Simulation summary

DFT (PBEsol) gives Fr2TlAlF6 (space group Fm-3m) a mean electron effective mass of 1.08 m_e.
HSE12s predicts that the point defect La_i⁰ in La3FeGa3Ge2 (space group P31m) (27 atoms per supercell) has a density of states within about 0.4 eV of the Fermi level of 0.363 states/eV per atom.
mBEEF predicts that ordered Sr0.8Ca0.2S(100) surface (space group I4/mmm) (slab thickness = 8.4 Å) (remark: doubtful: it includes the strain energy of another functional's geometry) has a surface energy of 0.86 J/m2.
r2SCAN meta-GGA gives AgGaS2 (silver gallium sulfide) (space group P3m1) a volume of 18.8 Å³/atom. When AgGaS2 (I-42d) is measured, the volume is 21.15 Å³/atom (diffraction).
DFT (PBEsol) gives Lu substituting for Y in MgYCu (space group P-62m) (16.7% Lu) a density of states within about 0.4 eV of the Fermi level of 0.818 states/eV per atom.
r2SCAN meta-GGA predicts that L21 Co2FeAl has a density of states within about 0.4 eV of the Fermi level of 0.328 states/eV per atom, a spin polarisation near the Fermi level of 9.54 % and a largest spin moment on one atom of 2.886 μB. Experimentally, CoFe0.5Al0.5 (Pm-3m) has an ordered moment of 2.68 μB (film, 10 nm, for Fe, 300 K, XMCD sum rules).
optPBE-vdW gives ZrAuGa(11-20) surface (space group P63mc) (slab thickness = 4.4 Å) a computed band gap of 0.00 eV.
DFT (PBEsol) gives SrScCuSeTe2 (space group Cmcm) a shear modulus (Hill average) of 31.33 GPa, a Young's modulus (Hill average) of 78.37 GPa, a Poisson's ratio (Hill average) of 0.251, a longitudinal speed of sound in a polycrystal of 3.987 km/s and a transverse speed of sound in a polycrystal of 2.300 km/s.
DFT (PBEsol) predicts that Cu6V2S4Te3Se (space group Cm) has a computed band gap of 0.56 eV.
r2SCAN meta-GGA predicts that the point defect Fe_In (site 4 of 4) in In6NP5 (space group Pmm2) (1/12 substitution) has a lattice constant a of 4.031 Å, a lattice constant b of 12.21 Å, a lattice constant c of 5.667 Å, a mean distance from the doped site to its 4 nearest neighbours of 2.345 Å and a change in volume per atom of -2.310 %.
r2SCAN meta-GGA predicts that a (001) film of HfTi2VO8 (about 10 Å thick (on the ordered crystal's own axes)) has a density of states within about 0.2 eV of the Fermi level of 0.118 states/eV per atom, a spin polarisation near the Fermi level of 94.54 % and a largest spin moment on one atom of 0.943 μB.
PET-OMat-S (machine-learned potential) predicts that the point defect In_Sn⁰ (5-fold site) in Ba2In4GeSn3 (space group P-4m2) (30-atom supercell, referenced to the pure elements) has a formation energy of 0.01 eV.